DFT results

PBEsol run on aluminium tantalate in No. 12 finished: unit-cell edge length a = 12.17 angstrom, b = 3.785 angstrom, unit cell dimension c = 6.458 angstrom, density = 6.376 g cm⁻³, ⟨d_NN⟩ = 1.868 angstrom, β angle of the conventional unit cell = 107.7 deg [experimental value: a = 12.135, b = 3.776, c = 6.449 Å (database entry for the structure in Z. Anorg. Allg. Chem. 596, on the paper's own axes); AlTaO4 (alumotantite, Pbcn): density = 7.47 g/cm³]
r2SCAN run on PdPtSeTe in No. 25 (remark: doubtful) finished: density of states within about 0.2 eV of the Fermi energy = 0.134 states/eV per atom